Relaxed structures from a DFT study of interstitial Co in Sb2Te3 (R-3m)

They can include metastable forms and reference structures, such as a clean host or a free molecule. Learned potentials proposed many of the starting structures, and made any amorphous part.

A periodic cell (CoSb38Te57, charge +2, atomic moments summing to 2.6 μB), relaxed in r2SCAN+rVV10:
96
Lattice="-4.2864 9.8991 -10.3073 -15.0026 3.7122 0 -4.2864 12.3739 10.3073" pbc="T T T"
Te -19.286 13.62 -10.279
Sb -12.898 12.337 -8.316
Sb -17.148 12.372 -8.319
Sb -8.548 12.35 -8.294
Te -12.857 14.831 -6.666
Te -4.284 7.422 -6.617
Te -15.01 11.117 -6.608
Te -10.718 11.144 -6.61
Te -6.417 11.133 -6.605
Te -8.602 14.848 -6.642
Te -17.147 14.852 -6.626
Te -10.729 6.173 -3.697
Te -6.436 6.178 -3.71
Te -17.147 9.901 -3.696
Te -12.869 9.911 -3.702
Te -8.583 9.899 -3.707
Te -4.293 9.896 -3.705
Te -15.01 13.619 -3.721
Te -10.728 13.624 -3.703
Te -6.439 13.608 -3.714
Te -17.163 17.337 -3.732
Te -12.858 17.344 -3.705
Te -8.569 17.339 -3.676
Sb -15.071 16.099 -2.092
Sb -8.585 4.936 -2.023
Sb -12.866 4.957 -1.973
Sb -4.291 4.97 -2.023
Sb -14.989 8.693 -1.972
Sb -10.726 8.659 -2.017
Sb -6.441 8.659 -2.015
Sb -17.155 12.367 -2.001
Sb -12.875 12.378 -2.014
Sb -8.594 12.379 -2.015
Sb -19.323 16.072 -2.006
Sb -10.709 16.103 -2.011
Sb -6.43 16.074 -2.015
Sb -17.191 19.818 -2.004
Sb -12.878 19.765 -1.944
Sb -8.437 19.741 -1.846
Te -10.716 3.703 -0.009
Te -6.432 3.692 0.014
Te -2.146 3.77 0.023
Te -12.865 7.435 -0.005
Te -8.591 7.411 -0.037
Te -4.283 7.421 -0.03
Te -10.742 11.139 -0.033
Te -6.437 11.14 -0.044
Te -15.018 11.154 -0.004
Te -17.139 14.857 -0.033
Te -12.889 14.866 0.016
Te -8.581 14.863 -0.033
Te -15.036 18.545 0.039
Te -19.28 18.568 -0.026
Te -10.731 18.554 0.015
Te -21.385 22.247 0.016
Te -17.139 22.264 -0.01
Te -12.873 22.276 0.016
Sb -6.446 6.013 1.827
Sb -10.881 13.685 1.818
Sb -8.628 9.87 1.877
Sb -4.298 9.894 1.894
Sb -6.455 13.637 1.898
Sb -17.038 17.377 1.865
Sb -14.998 6.197 1.995
Sb -10.73 6.177 1.967
Sb -17.164 9.942 2.024
Sb -12.893 9.906 1.97
Sb -15.047 13.621 1.995
Sb -8.57 17.322 1.991
Sb -12.845 17.359 2.036
Sb -19.249 20.998 2.023
Sb -10.706 21.035 1.993
Sb -14.987 21.076 1.999
Te -10.72 8.669 3.645
Te -12.877 12.402 3.648
Te -8.563 12.365 3.649
Te -15.01 8.681 3.694
Te -6.444 8.69 3.653
Te -17.185 12.399 3.689
Te -19.355 16.062 3.679
Te -15.024 16.105 3.679
Te -10.724 16.076 3.662
Te -6.435 16.069 3.67
Te -17.127 19.778 3.685
Te -12.86 19.822 3.711
Co -6.477 11.119 4.44
Te -14.997 11.143 6.601
Te -10.703 11.12 6.599
Te -17.153 14.844 6.644
Te -12.852 14.838 6.597
Te -8.558 14.847 6.622
Te -19.301 18.574 6.642
Te -6.404 11.159 6.907
Sb -10.706 13.546 8.262
Sb -14.98 13.626 8.323
Sb -6.423 13.779 8.439

A periodic cell (CoSb20Te30, charge +1, atomic moments summing to 1.9 μB), relaxed in r2SCAN+rVV10:
51
Lattice="10.7161 -3.7122 0 -4.2864 2.4748 -10.3073 0 14.8487 0" pbc="T T T"
Co 2.18 3.671 -8.961
Sb 2.158 1.039 -8.35
Sb 6.384 1.217 -8.362
Sb 2.145 8.63 -8.368
Sb -2.148 8.655 -8.372
Sb 6.451 8.66 -8.382
Sb -0.009 12.315 -8.37
Sb 4.309 12.321 -8.415
Sb -2.111 16.07 -8.371
Sb -0.134 5.02 -8.262
Sb 4.403 5.019 -8.257
Te -2.163 11.135 -6.666
Te 2.139 11.104 -6.694
Te 6.435 11.118 -6.695
Te -0.018 14.815 -6.652
Te 4.294 -0.044 -6.637
Te -2.197 3.694 -6.615
Te 6.44 3.69 -6.608
Te -0.039 7.468 -6.61
Te 4.278 7.49 -6.612
Te 2.094 3.755 -6.451
Te 6.468 -1.302 -3.799
Te 4.289 2.436 -3.778
Te 8.621 2.463 -3.792
Te 0.035 2.429 -3.705
Te 6.436 6.127 -3.727
Te 2.16 6.157 -3.692
Te 0.017 9.878 -3.688
Te 4.301 9.881 -3.72
Te 8.585 9.875 -3.712
Te 2.161 13.578 -3.714
Sb 6.432 1.219 -2.195
Sb 8.563 -2.503 -2.03
Sb 2.149 1.226 -2.027
Sb 4.281 4.914 -2.004
Sb 8.56 4.923 -2.042
Sb 0.002 4.965 -2.013
Sb 6.409 8.627 -2.034
Sb 2.13 8.666 -1.967
Sb -0.006 12.376 -2.001
Sb 4.301 12.355 -2.049
Te 0.018 7.416 -0.059
Te 6.432 11.06 -0.055
Te 4.355 0.005 -0.026
Te 8.551 0.006 -0.017
Te 6.431 3.617 -0.046
Te 2.118 3.706 -0.042
Te 4.292 7.388 -0.04
Te 8.57 7.388 -0.042
Te 2.157 11.138 -0.038
Te 0.005 14.843 -0.038

A periodic cell (CoSb20Te30, charge +1, atomic moments summing to 1.9 μB), relaxed in r2SCAN+rVV10 with forces of up to 0.10 eV/Å left:
51
Lattice="10.7161 -3.7122 0 -4.2864 2.4748 -10.3073 0 14.8487 0" pbc="T T T"
Sb 4.272 5.022 -8.414
Sb -2.088 8.737 -8.43
Sb 2.149 8.65 -8.381
Sb 6.473 8.655 -8.384
Sb 4.307 12.256 -8.42
Sb 0.032 12.378 -8.39
Sb -2.091 16.036 -8.355
Sb 6.477 1.145 -8.319
Sb 2.213 1.254 -8.274
Sb 0.091 4.937 -8.315
Te 6.491 3.756 -6.769
Te 4.332 0.007 -6.658
Te 0.013 7.449 -6.666
Te 4.281 7.469 -6.686
Te 6.445 11.138 -6.687
Te -2.116 11.167 -6.683
Te 2.166 11.151 -6.688
Te -2.126 3.681 -6.649
Te 2.159 3.754 -6.616
Te 0.029 14.857 -6.641
Co 6.633 3.926 -4.211
Te 8.616 2.278 -3.813
Te 6.369 6.396 -3.846
Te 0.039 9.863 -3.79
Te 6.472 -1.252 -3.683
Te 0.089 2.457 -3.668
Te 4.429 2.508 -3.737
Te 2.153 6.168 -3.701
Te 4.34 9.909 -3.69
Te 8.622 9.908 -3.704
Te 2.177 13.587 -3.707
Sb 8.517 4.821 -2.309
Sb 4.291 4.963 -2.059
Sb 8.628 -2.452 -2.031
Sb 2.144 8.669 -2.024
Sb -0.014 12.314 -2.034
Sb 4.292 12.384 -2.023
Sb 2.141 1.13 -1.927
Sb 6.494 1.158 -1.911
Sb 0.148 4.874 -1.855
Sb 6.472 8.815 -1.883
Te 2.215 3.736 -0.088
Te 4.323 7.463 -0.059
Te 0.051 14.824 -0.066
Te 4.325 -0.007 -0.028
Te 8.61 -0.011 -0.006
Te 6.452 3.713 -0.031
Te 0.018 7.436 -0.026
Te 8.597 7.404 -0.047
Te 2.168 11.136 -0.041
Te 6.479 11.184 -0.029

A periodic cell (CoSb38Te57, charge -1), relaxed in r2SCAN+rVV10:
96
Lattice="-4.2864 9.8991 -10.3073 -15.0026 3.7122 0 -4.2864 12.3739 10.3073" pbc="T T T"
Sb -12.951 12.341 -8.352
Sb -8.581 12.327 -8.324
Sb -17.225 12.367 -8.266
Te -10.755 11.124 -6.671
Te -6.441 11.114 -6.658
Te -12.884 14.828 -6.664
Te -8.601 14.848 -6.658
Te -4.305 7.396 -6.62
Te -15.066 11.107 -6.623
Te -17.167 14.838 -6.625
Te -6.49 6.117 -3.732
Te -10.839 6.235 -3.732
Te -17.076 9.934 -3.703
Te -12.883 9.932 -3.639
Te -8.6 9.895 -3.644
Te -4.319 9.872 -3.639
Te -15.006 13.629 -3.63
Te -10.725 13.617 -3.631
Te -6.442 13.616 -3.624
Te -17.185 17.299 -3.636
Te -12.871 17.306 -3.631
Te -8.579 17.334 -3.631
Co -6.782 3.902 -2.336
Sb -12.913 4.989 -2.019
Sb -4.447 4.969 -1.98
Sb -6.455 8.629 -1.986
Sb -15.054 8.712 -1.976
Sb -10.769 8.705 -1.989
Sb -17.157 12.336 -2.008
Sb -10.711 16.097 -1.951
Sb -17.107 19.817 -2.02
Sb -12.906 19.791 -1.991
Sb -12.861 12.404 -1.929
Sb -8.569 12.391 -1.946
Sb -19.305 16.093 -1.935
Sb -15.024 16.084 -1.94
Sb -6.417 16.115 -1.932
Sb -8.576 19.808 -1.945
Sb -8.823 5.077 -1.775
Te -10.797 3.675 0.022
Te -2.167 3.712 0.035
Te -12.888 7.419 0.009
Te -4.327 7.439 0.017
Te -15.028 11.138 0.002
Te -10.738 11.133 0.008
Te -6.464 11.108 0.006
Te -17.17 14.841 0.013
Te -8.577 14.845 0.001
Te -12.88 14.852 0.008
Te -19.312 18.545 0.007
Te -15.028 18.567 -0.008
Te -10.731 18.554 0.013
Te -21.454 22.287 -0.005
Te -17.203 22.26 0.008
Te -12.873 22.26 0.038
Te -6.475 3.715 0.15
Te -8.606 7.486 0.055
Sb -15.088 6.204 1.92
Sb -12.918 9.88 1.944
Sb -6.445 13.603 1.948
Sb -10.79 21.038 1.92
Sb -10.801 6.177 1.991
Sb -6.497 6.212 1.982
Sb -17.213 9.88 1.968
Sb -8.614 9.912 2.028
Sb -4.346 9.878 1.958
Sb -15.058 13.604 1.972
Sb -10.758 13.6 1.973
Sb -17.198 17.293 1.962
Sb -12.893 17.325 1.958
Sb -8.589 17.33 1.958
Sb -19.332 21.041 1.958
Sb -15.062 21.019 1.97
Te -15.037 8.661 3.641
Te -12.884 12.363 3.644
Te -15.027 16.083 3.649
Te -10.738 16.096 3.632
Te -12.897 19.802 3.643
Te -10.769 8.633 3.664
Te -6.456 8.717 3.699
Te -17.177 12.376 3.65
Te -8.608 12.409 3.669
Te -6.449 16.044 3.651
Te -19.297 16.089 3.653
Te -17.184 19.801 3.652
Te -10.726 11.014 6.585
Te -12.852 14.902 6.589
Te -15.01 11.16 6.656
Te -6.456 11.158 6.676
Te -17.172 14.856 6.656
Te -8.7 14.914 6.652
Te -19.365 18.569 6.66
Sb -14.976 13.65 8.321
Sb -10.797 13.712 8.323
Sb -6.458 13.61 8.369
Te -4.338 12.385 10.296

A periodic cell (CoSb20Te30, charge -1), relaxed in r2SCAN+rVV10 with forces of up to 0.12 eV/Å left:
51
Lattice="10.7161 -3.7122 0 -4.2864 2.4748 -10.3073 0 14.8487 0" pbc="T T T"
Te -4.254 2.496 -10.268
Te 0.011 2.465 -10.292
Te 4.314 2.493 -10.266
Te 2.138 6.194 -10.271
Te 6.388 6.24 -10.277
Te 0.024 9.904 -10.271
Te 4.299 9.853 -10.29
Te -2.234 13.579 -10.297
Sb 2.178 1.227 -8.366
Sb 0.024 4.945 -8.371
Sb 2.095 8.661 -8.365
Sb 4.328 12.383 -8.354
Sb 6.457 1.21 -8.343
Sb -2.133 8.678 -8.321
Sb 6.363 8.652 -8.259
Sb -0.019 12.36 -8.285
Sb -2.145 16.061 -8.264
Sb 4.279 4.973 -8.243
Te 2.136 11.168 -6.66
Te 4.306 0.006 -6.643
Te -2.133 3.698 -6.597
Te 2.122 3.701 -6.622
Te 6.428 3.761 -6.603
Te -0.023 7.455 -6.632
Te -2.146 11.166 -6.58
Te 6.402 11.174 -6.583
Te 0.008 14.85 -6.606
Te 4.234 7.46 -6.538
Te 0.072 9.902 -3.879
Te 8.602 2.288 -3.819
Te 6.384 6.234 -3.776
Te 0.037 2.431 -3.654
Te 4.344 2.482 -3.674
Te 2.131 6.125 -3.73
Te 8.551 9.914 -3.7
Te 4.331 9.961 -3.719
Te 2.242 13.647 -3.722
Te 6.443 -1.251 -3.616
Sb 8.425 4.823 -2.124
Sb 6.396 8.692 -2.061
Sb 2.189 1.235 -2.002
Sb -0.002 4.931 -2.03
Sb 4.256 5.001 -1.981
Sb 1.998 8.696 -2.019
Sb -0.043 12.264 -2.023
Sb 4.267 12.384 -2.003
Sb 8.585 -2.51 -1.886
Sb 6.425 1.228 -1.947
Co -0.325 9.736 -1.344
Te 2.157 3.742 -0.002
Te 6.438 11.119 -0.004

A periodic cell (CoSb20Te30, charge +2, atomic moments summing to 2.5 μB), relaxed in r2SCAN+rVV10 with forces of up to 0.13 eV/Å left:
51
Lattice="10.7161 -3.7122 0 -4.2864 2.4748 -10.3073 0 14.8487 0" pbc="T T T"
Te 2.133 6.21 -10.3
Te 0.054 9.9 -10.306
Sb 2.138 1.251 -8.376
Sb 0.009 4.949 -8.381
Sb 6.438 1.266 -8.348
Sb 4.29 4.974 -8.311
Sb -2.131 8.692 -8.335
Sb 2.149 8.668 -8.333
Sb -0.004 12.387 -8.327
Sb 4.292 12.422 -8.343
Sb -2.166 16.125 -8.294
Sb 6.43 8.7 -8.136
Te 4.277 0.038 -6.664
Te 2.135 3.743 -6.659
Te -0.011 7.466 -6.662
Te 2.136 11.205 -6.658
Te -2.155 3.749 -6.633
Te 6.433 3.76 -6.633
Te 4.261 7.451 -6.56
Te -2.135 11.174 -6.567
Te 6.394 11.222 -6.557
Te -0.013 14.891 -6.65
Te 0.078 9.897 -3.903
Te 8.583 2.445 -3.75
Te 6.436 6.206 -3.754
Te 8.571 9.951 -3.753
Te 2.184 13.654 -3.751
Te 6.417 -1.207 -3.681
Te 0.005 2.53 -3.684
Te 4.304 2.491 -3.709
Te 2.168 6.175 -3.733
Te 4.338 9.929 -3.738
Sb 8.482 4.903 -2.08
Sb 0.002 12.572 -2.078
Sb 8.56 -2.398 -1.977
Sb 2.143 1.309 -2.006
Sb 6.413 1.262 -1.985
Sb 0.001 5.009 -2.002
Sb 4.297 4.969 -2.009
Sb 2.281 8.628 -2.049
Sb 6.473 8.684 -2.029
Sb 4.262 12.402 -2.002
Co -0.019 9.984 -1.407
Te 4.264 0.011 -0.018
Te 8.576 0.05 -0.015
Te 0.001 0.074 -0.017
Te 2.146 3.76 -0.027
Te 8.618 7.417 -0.036
Te 0.001 7.558 -0.006
Te 2.087 11.143 -0.029
Te 6.428 11.145 -0.02

A periodic cell (CoSb20Te30, charge +2, net moment 3 μB), relaxed in HSE06:
51
Lattice="10.7161 -3.7122 0 -4.2864 2.4748 -10.3073 0 14.8487 0" pbc="T T T"
Te -4.25 2.477 -10.281
Te 4.312 2.549 -10.266
Te -2.155 6.151 -10.306
Te 2.142 13.615 -10.261
Sb 2.285 1.395 -8.504
Sb -2.156 8.422 -8.502
Sb 4.14 12.498 -8.51
Sb 6.419 8.649 -8.426
Sb -2.165 16.125 -8.41
Sb 6.438 1.189 -8.256
Sb 0.037 4.921 -8.347
Sb 4.301 5.016 -8.264
Sb 2.107 8.642 -8.326
Sb 0.016 12.333 -8.297
Te 4.257 0.025 -6.686
Te -2.132 3.711 -6.655
Te 2.152 3.745 -6.651
Te -0.04 7.404 -6.69
Te 4.278 7.485 -6.652
Te -2.186 11.132 -6.684
Te 2.137 11.142 -6.682
Te 6.447 11.108 -6.699
Te 0.014 14.822 -6.672
Te 6.424 3.721 -6.647
Co -2.137 13.606 -5.819
Te 6.487 -1.226 -3.651
Te 0.017 2.451 -3.665
Te 4.308 2.457 -3.684
Te 8.586 2.471 -3.691
Te 2.17 6.182 -3.695
Te 6.418 6.167 -3.659
Te 4.286 9.882 -3.664
Te 2.188 13.572 -3.68
Te 0.009 9.895 -3.63
Te 8.582 9.909 -3.285
Sb 2.148 1.198 -2.09
Sb 0.033 5.04 -2.084
Sb 4.267 12.407 -2.054
Sb 6.411 1.3 -1.972
Sb 4.292 4.949 -1.952
Sb 8.555 4.951 -1.976
Sb 2.105 8.669 -1.988
Sb 8.562 -2.298 -1.9
Sb 6.279 8.565 -1.93
Sb 0.08 12.265 -1.795
Te 4.313 -0.003 -0.014
Te 6.429 3.718 -0.017
Te 10.698 3.688 -0.041
Te 4.249 7.387 -0.001
Te 8.567 7.415 -0.024
Te 2.201 11.115 -0.005

A periodic cell (CoSb20Te30, charge +1, net moment 2 μB), relaxed in HSE06:
51
Lattice="10.7161 -3.7122 0 -4.2864 2.4748 -10.3073 0 14.8487 0" pbc="T T T"
Te 0.009 9.922 -10.279
Te 2.14 13.624 -10.285
Sb 6.44 1.192 -8.355
Sb 0.026 4.975 -8.361
Sb 6.428 8.691 -8.422
Sb 0.011 12.438 -8.367
Sb 4.264 12.378 -8.358
Sb -2.111 16.104 -8.374
Sb 2.16 1.239 -8.35
Sb 4.318 4.927 -8.312
Sb -2.162 8.646 -8.314
Sb 2.121 8.73 -8.347
Te 4.276 0.012 -6.677
Te -2.146 3.723 -6.681
Te 6.41 3.699 -6.655
Te 2.149 3.751 -6.672
Te -0.024 7.466 -6.667
Te 6.421 11.134 -6.67
Te -2.194 11.194 -6.659
Te 2.103 11.189 -6.666
Te -0.01 14.894 -6.672
Te 4.323 7.475 -6.641
Co 6.433 8.672 -5.113
Te 6.456 -1.183 -3.656
Te 8.585 2.493 -3.654
Te 2.158 6.175 -3.657
Te 6.438 6.193 -3.681
Te 0.041 9.884 -3.664
Te 4.322 9.894 -3.684
Te 8.559 9.904 -3.696
Te 2.17 13.613 -3.658
Te -0.003 2.469 -3.647
Te 4.293 2.5 -3.634
Sb 8.541 -2.4 -1.967
Sb 2.123 1.256 -1.956
Sb 6.42 1.323 -1.96
Sb -0.014 4.974 -2
Sb 8.597 4.983 -1.971
Sb 2.118 8.626 -1.958
Sb 6.425 8.676 -1.992
Sb 0.019 12.348 -1.986
Sb 4.317 12.448 -2.011
Sb 4.249 4.96 -1.93
Te 0.004 7.446 -0.052
Te 10.708 -3.708 -0.016
Te 4.287 0.011 -0.011
Te 8.578 0.021 -0.006
Te 2.148 3.737 -0.009
Te 6.441 3.747 -0.001
Te 8.571 7.442 -0.015
Te 2.137 11.155 -0.047

A periodic cell (CoSb20Te30, net moment 1 μB), relaxed in HSE06:
51
Lattice="10.7161 -3.7122 0 -4.2864 2.4748 -10.3073 0 14.8487 0" pbc="T T T"
Te 2.16 6.227 -10.305
Te 0.012 9.914 -10.269
Te 2.138 13.623 -10.286
Sb 2.165 1.241 -8.363
Sb 6.438 1.188 -8.368
Sb 0.045 4.963 -8.374
Sb 6.431 8.698 -8.426
Sb 0.003 12.444 -8.371
Sb 4.267 12.381 -8.385
Sb -2.127 16.105 -8.375
Sb 4.326 4.916 -8.323
Sb -2.142 8.648 -8.32
Sb 2.116 8.738 -8.343
Te 4.264 0.009 -6.692
Te -2.144 3.722 -6.693
Te 2.149 3.744 -6.68
Te 6.413 3.684 -6.674
Te -0.024 7.455 -6.676
Te 4.338 7.483 -6.651
Te 6.403 11.132 -6.684
Te -2.204 11.193 -6.664
Te 2.089 11.205 -6.682
Te -0.015 14.895 -6.688
Co 6.433 8.664 -5.098
Te 6.458 6.182 -3.67
Te 4.32 9.898 -3.688
Te 8.55 9.906 -3.684
Te 6.451 -1.173 -3.639
Te -0.003 2.474 -3.641
Te 4.29 2.504 -3.623
Te 8.595 2.498 -3.639
Te 2.164 6.175 -3.641
Te 0.055 9.868 -3.645
Te 2.171 13.626 -3.646
Sb 8.534 -2.391 -1.953
Sb -0.017 4.971 -1.989
Sb 6.419 8.669 -2.009
Sb 0.029 12.342 -1.985
Sb 4.299 12.446 -2.007
Sb 2.104 1.27 -1.943
Sb 6.42 1.329 -1.946
Sb 4.265 4.963 -1.927
Sb 8.597 4.979 -1.941
Sb 2.127 8.62 -1.95
Te 0.006 7.44 -0.051
Te 2.136 11.164 -0.055
Te 4.281 0.01 -0.013
Te 8.577 0.023 -0.005
Te 2.151 3.74 -0.004
Te 8.568 7.446 -0.016
Te 10.703 11.134 -0.019

A periodic cell (CoSb20Te30, charge -1), relaxed in HSE06:
51
Lattice="10.7161 -3.7122 0 -4.2864 2.4748 -10.3073 0 14.8487 0" pbc="T T T"
Te 4.262 2.474 -10.278
Te -2.151 6.216 -10.28
Te 2.137 6.209 -10.297
Sb 6.455 8.631 -8.431
Sb 0.046 12.317 -8.42
Sb -2.108 16.045 -8.358
Sb 2.138 1.208 -8.345
Sb 6.451 1.249 -8.276
Sb -0.031 4.947 -8.317
Sb 4.239 4.976 -8.278
Sb -2.154 8.707 -8.311
Sb 4.331 12.311 -8.294
Sb 2.173 8.654 -8.23
Co -2.104 13.509 -7.982
Te 4.275 -0.005 -6.654
Te 2.082 3.688 -6.653
Te -0.041 7.466 -6.656
Te 6.39 3.776 -6.638
Te -2.163 3.857 -6.583
Te 4.187 7.392 -6.565
Te 2.236 11.112 -6.556
Te 6.534 11.086 -6.628
Te -2.166 11.239 -6.599
Te -0.087 14.797 -6.636
Te 6.503 -1.199 -3.656
Te 8.603 2.487 -3.655
Te 2.141 6.114 -3.664
Te 4.266 9.886 -3.67
Te 8.542 9.902 -3.657
Te 0.04 2.457 -3.624
Te 4.317 2.457 -3.632
Te 6.425 6.173 -3.649
Te 0.005 9.916 -3.633
Te 2.173 13.616 -3.613
Sb 2.134 1.248 -1.954
Sb 4.263 4.937 -1.959
Sb 8.554 4.946 -1.989
Sb -0.004 4.962 -1.959
Sb 2.135 8.632 -1.976
Sb 6.424 8.661 -1.973
Sb -0.053 12.407 -1.952
Sb 4.354 12.397 -2.018
Sb 8.571 -2.475 -1.937
Sb 6.426 1.26 -1.917
Te 2.166 11.162 -0.175
Te -0.003 0.027 -0.004
Te 4.329 0.006 -0.018
Te 10.698 3.678 -0.008
Te 4.261 7.41 -0.033
Te 8.543 7.462 -0.023
Te 6.467 11.148 -0.007

A periodic cell (CoSb20Te30, charge -1), relaxed in HSE06:
51
Lattice="10.7161 -3.7122 0 -4.2864 2.4748 -10.3073 0 14.8487 0" pbc="T T T"
Te -4.262 2.5 -10.284
Te 4.26 2.463 -10.28
Te -2.157 6.204 -10.291
Te 2.133 6.217 -10.299
Te 6.401 6.158 -10.303
Te 2.167 13.6 -10.278
Sb 2.165 1.22 -8.357
Sb 6.372 8.59 -8.444
Sb -2.152 8.699 -8.355
Sb 0.125 12.269 -8.432
Sb 6.452 1.257 -8.25
Sb -0.032 4.963 -8.306
Sb 4.225 4.953 -8.281
Sb 4.341 12.313 -8.304
Sb -2.091 16.136 -8.317
Sb 2.17 8.654 -8.195
Co -2.11 13.52 -8.053
Te -0.043 7.466 -6.651
Te 4.28 0.002 -6.64
Te 2.076 3.688 -6.635
Te 6.386 3.792 -6.645
Te 4.183 7.366 -6.552
Te 6.524 11.113 -6.625
Te -2.166 11.181 -6.626
Te -0.056 14.819 -6.629
Te -2.157 3.965 -6.516
Te 2.316 11.101 -6.515
Te 6.512 -1.201 -3.663
Te 8.592 2.498 -3.654
Te 2.133 6.069 -3.691
Te 4.265 9.883 -3.686
Te 8.51 9.905 -3.67
Te 0.018 2.438 -3.632
Te 4.313 2.443 -3.632
Te 6.42 6.174 -3.647
Te -0.004 9.936 -3.624
Te 2.182 13.603 -3.63
Sb 2.126 1.239 -1.967
Sb 4.254 4.924 -1.96
Sb 8.542 4.941 -1.984
Sb 0.018 4.961 -1.99
Sb 2.137 8.666 -1.976
Sb 6.43 8.668 -1.999
Sb 4.34 12.406 -2.032
Sb 8.566 -2.468 -1.943
Sb 6.426 1.255 -1.892
Sb -0.054 12.404 -1.936
Te 2.145 11.136 -0.249
Te 4.308 -0.008 -0.002
Te 4.269 7.417 -0.017
Te 8.555 7.46 -0.006

A periodic cell (CoSb20Te30, charge +3), relaxed in HSE06 with forces of up to 0.13 eV/Å left:
51
Lattice="10.7161 -3.7122 0 -4.2864 2.4748 -10.3073 0 14.8487 0" pbc="T T T"
Te -2.164 6.168 -10.303
Te 4.257 2.476 -10.25
Te 2.166 13.555 -10.22
Sb -2.136 16.196 -8.464
Sb 2.289 1.432 -8.44
Sb -2.151 8.444 -8.414
Sb 2.145 8.672 -8.359
Sb 6.41 8.73 -8.358
Sb 4.125 12.512 -8.435
Sb 6.46 1.182 -8.299
Sb 0.034 4.947 -8.348
Sb 4.331 5.03 -8.27
Sb 0.018 12.4 -8.305
Te 4.265 0.031 -6.669
Te -2.127 3.718 -6.673
Te -0.024 7.408 -6.681
Te 2.124 11.158 -6.666
Te 6.422 3.704 -6.65
Te 2.154 3.758 -6.641
Te 4.259 7.485 -6.644
Te -2.13 11.046 -6.609
Te 6.591 11.157 -6.557
Te -0.288 14.754 -6.527
Co -2.244 13.406 -5.929
Te 6.492 -1.247 -3.702
Te 4.295 2.467 -3.675
Te 8.577 2.489 -3.68
Te 2.143 6.179 -3.682
Te 6.421 6.163 -3.666
Te 4.284 9.857 -3.676
Te 2.222 13.571 -3.678
Te 0.016 2.446 -3.646
Te 0.01 9.897 -3.65
Te 8.586 9.866 -3.544
Sb 0.023 5.082 -2.051
Sb 4.299 12.41 -2.061
Sb 8.587 -2.348 -1.992
Sb 2.149 1.233 -1.999
Sb 6.423 1.321 -2.026
Sb 6.291 8.543 -1.987
Sb 2.13 8.66 -1.995
Sb 4.31 4.949 -1.949
Sb 8.575 4.975 -1.932
Sb 0.123 12.284 -1.926
Te 0.023 0.012 -0.003
Te 4.316 -0.005 -0.013
Te 6.43 3.716 -0.031
Te 10.683 3.695 -0.026
Te 4.265 7.431 -0.012
Te 8.591 7.395 -0.001
Te 2.165 11.127 -0.016

A periodic cell (CoSb20Te30, charge +3, net moment 2 μB), relaxed in HSE06:
51
Lattice="10.7161 -3.7122 0 -4.2864 2.4748 -10.3073 0 14.8487 0" pbc="T T T"
Te -4.258 2.487 -10.282
Te 4.305 2.568 -10.254
Te -2.157 6.159 -10.299
Te 2.126 13.612 -10.254
Sb 2.291 1.396 -8.491
Sb -2.16 8.422 -8.473
Sb 4.125 12.485 -8.492
Sb 6.415 8.649 -8.393
Sb -2.147 16.11 -8.413
Sb 6.432 1.189 -8.261
Sb 0.021 4.913 -8.33
Sb 2.109 8.631 -8.31
Sb 0.015 12.331 -8.285
Sb 4.317 5.014 -8.237
Te 4.251 0.023 -6.677
Te -2.14 3.695 -6.657
Te -0.041 7.397 -6.679
Te -2.194 11.131 -6.658
Te 2.129 11.135 -6.669
Te 6.441 11.105 -6.681
Te 0.005 14.826 -6.659
Te 2.152 3.748 -6.643
Te 6.419 3.719 -6.625
Te 4.277 7.495 -6.623
Co -2.144 13.612 -5.813
Te 6.488 -1.23 -3.683
Te 0.01 2.457 -3.682
Te 4.31 2.459 -3.71
Te 8.584 2.475 -3.707
Te 2.177 6.19 -3.713
Te 6.42 6.166 -3.663
Te 4.283 9.885 -3.687
Te 2.166 13.57 -3.689
Te 0.007 9.899 -3.644
Te 8.569 9.919 -3.29
Sb 2.158 1.206 -2.1
Sb 0.053 5.056 -2.096
Sb 4.287 12.413 -2.091
Sb 6.423 1.301 -2.019
Sb 4.318 4.945 -1.967
Sb 8.575 4.956 -1.968
Sb 2.126 8.671 -2.013
Sb 8.585 -2.299 -1.912
Sb 6.288 8.569 -1.924
Sb 0.088 12.266 -1.811
Te 4.3 -0.007 -0.017
Te 6.422 3.71 -0.023
Te 10.694 3.688 -0.043
Te 4.251 7.38 0.001
Te 8.561 7.415 -0.023
Te 2.192 11.101 -0.003

A periodic cell (CoSb20Te30, charge +2, net moment 3 μB), relaxed in DD-RSH-CAM:
51
Lattice="10.7161 -3.7122 0 -4.2864 2.4748 -10.3073 0 14.8487 0" pbc="T T T"
Te -4.251 2.481 -10.28
Te 4.333 2.582 -10.265
Te -0.046 9.854 -10.3
Te -2.071 13.582 -10.303
Te 2.121 13.626 -10.267
Sb 2.279 1.391 -8.498
Sb -2.162 8.425 -8.5
Sb 4.151 12.492 -8.504
Sb 6.409 8.646 -8.425
Sb -2.157 16.134 -8.406
Sb 0.039 4.923 -8.337
Sb 2.108 8.639 -8.315
Sb 0.031 12.322 -8.296
Sb 6.438 1.197 -8.247
Sb 4.298 5.023 -8.249
Te 4.247 0.025 -6.667
Te -0.05 7.404 -6.665
Te -2.191 11.062 -6.688
Te 2.153 11.14 -6.654
Te 6.395 11.139 -6.7
Te 0.066 14.858 -6.667
Te -2.131 3.715 -6.633
Te 2.151 3.742 -6.624
Te 6.423 3.729 -6.616
Te 4.278 7.495 -6.621
Co -2.139 13.6 -5.821
Te 6.483 -1.224 -3.672
Te 0.017 2.448 -3.694
Te 4.309 2.449 -3.713
Te 8.59 2.47 -3.72
Te 2.182 6.182 -3.729
Te 6.416 6.17 -3.676
Te 0.007 9.894 -3.652
Te 4.293 9.881 -3.69
Te 2.172 13.563 -3.712
Te 8.582 9.923 -3.225
Sb 2.146 1.194 -2.1
Sb 0.039 5.029 -2.099
Sb 4.264 12.406 -2.062
Sb 6.417 1.3 -1.986
Sb 4.287 4.937 -1.97
Sb 8.552 4.948 -1.989
Sb 2.108 8.665 -2.002
Sb 8.562 -2.276 -1.886
Sb 6.271 8.568 -1.922
Sb 0.094 12.266 -1.796
Te 4.309 -0.002 -0.02
Te 2.13 3.65 -0.012
Te 6.428 3.719 -0.012
Te -0.016 7.403 -0.043
Te 8.562 7.41 -0.016
